Computed values

α-tantalum hemicarbide (P-3m1) by AM05 (remark: doubtful) → average band velocity magnitude at E_F 4.102 10⁵ m/s
LaCuGa (Imm2), fixed LaPdGa cell by r2SCAN-L → DOS near E_F (about ±0.4 eV) 0.605 states/eV per atom
GaB2As3 (P3m1), on the lattice of GaB2P3 by rMS-RPBEl → DOS near E_F (about ±0.2 eV) 0.088 states/eV per atom
InLa2Zn3Al4 (P-4m2) by HSE06 hybrid DFT → min. optical phonon freq. at Γ (imag. as negative) 71.81 cm-1
AlSiS3 (P-31m) by SOGGA → m_h* (harmonic average over directions) 1.292 m₀
NbPd3 (Fmmm) by BEEF-vdW → DOS near E_F (about ±0.4 eV) 0.558 states/eV per atom
In (I4/mmm), +1.6% uniaxial strain along [110] by MGGAC → DOS near E_F (about ±0.2 eV) 0.417 states/eV per atom, average band velocity magnitude at E_F 16.39 10⁵ m/s, free-carrier plasma energy averaged over all directions 10.64 eV, ρ_0λ averaged over transport directions 7.309 10⁻¹⁶ Ω m² [measured: unstrained In (I4/mmm): plasma energy 10.9 eV (unrestricted Drude plus two-Lorentz fit)]
MgCd2ZnSe4 (P-42m) by r2SCAN meta-GGA → unit cell dimension a 5.967 Å, cell length c 5.970 Å, mass density 4.925 g/cm^3, average distance from each atom to its closest neighbor 2.531 Å
TaNi2Si2 (I4/mmm), fixed HfNi2Si2 cell by r2SCAN meta-GGA → bulk resistivity × MFP, c direction 14.56 10⁻¹⁶ Ω m²
Ti5In (P4/mmm) by DFT (PBEsol) → min. optical phonon freq. at Γ (imag. as negative) 99.93 cm-1
LiThNTe (R-3m) by r2SCAN+D4 → static dielectric constant ε_0 16.4
LuSb2O4Cl (P4/mmm), +2.4% biaxial strain in the (100) plane by LC-ωPBE → theoretical E_gap 6.41 eV
alpha-VIr (Cmmm) by r2SCAN meta-GGA → ΔE_f -0.60 eV per atom
CuHg2AlSe2S2 (Fmm2) by LDA (VWN) (remark: doubtful: it includes the strain energy of another functional's geometry) → E_mix (ref. CuHg2AlS4 and CuHg2AlSe4, both I-42m) 6.826 meV atom⁻¹
chalcopyrite MgSnAs2 (I-42d) by r2SCAN meta-GGA → mass density 4.396 g/cm^3, average distance from each atom to its closest neighbor 2.619 Å, unit cell dimension a 6.092 Å, cell length c 11.92 Å, avg. NN distance at the Mg site (4 neighbors) 2.620 Å
Ba2SeH2 (I4/mmm), (100) in-plane biaxial strain of +1%, no out-of-plane cell relaxation by r2SCAN+D3(BJ) → total energy per atom referenced to zero strain 1.369 meV atom⁻¹, direction-averaged in-plane stress σ_ip (positive for tension) 0.903 GPa
Hf2SnGeO8 (C222) by r2SCAN+D3(BJ) → m_h* (harmonic average over directions) 2.467 m₀, highest phonon frequency at q = 0 for the cell used in the calculation 843.5 cm-1, E_mix (ref. HfSnO4 and HfGeO4, both I-4m2) 5.836 meV atom⁻¹
rhombohedral cadmium metastannate, +1.5% [11-20] uniaxial strain, lateral dimensions fixed by HSE06 hybrid DFT → theoretical E_gap 2.72 eV [measured: unstrained CdSnO3 (ilmenite, R-3): band gap 3.07 eV]
Ta3N (P-6m2) by rMS-RPBEl → theoretical E_gap 0.00 eV
Eu2SeTe (Pmmn) by DFT (PBEsol) → polycrystalline transverse sound velocity 2.063 km s⁻¹, Debye characteristic temperature from elastic data 219.7 K
Cd2HgO3 (R-3m) by DFT (PBEsol) → DOS near E_F (about ±0.2 eV) 0.141 states/eV per atom, G_H 12.35 GPa, Hill-averaged Young's modulus 35.72 GPa, elastic constant C11 131.5 GPa, elastic constant C12 75.92 GPa, elastic constant C13 94.13 GPa
Ti3TaAl4 (C2) by DFT (PBEsol) → G_H 72.60 GPa, Hill-averaged Young's modulus 183.3 GPa, Hill-averaged Poisson ratio 0.263, speed of sound (longitudinal, polycrystalline) 6.347 km s⁻¹, polycrystalline transverse sound velocity 3.602 km s⁻¹, Debye characteristic temperature from elastic data 472.7 K
TiNbMoRu (F-43m) by DFT-LDA → DOS near E_F (about ±0.2 eV) 0.775 states/eV per atom, average band velocity magnitude at E_F 4.079 10⁵ m/s
delafossite InCuO2 (R-3m) by LDA+U → theoretical E_gap 0.45 eV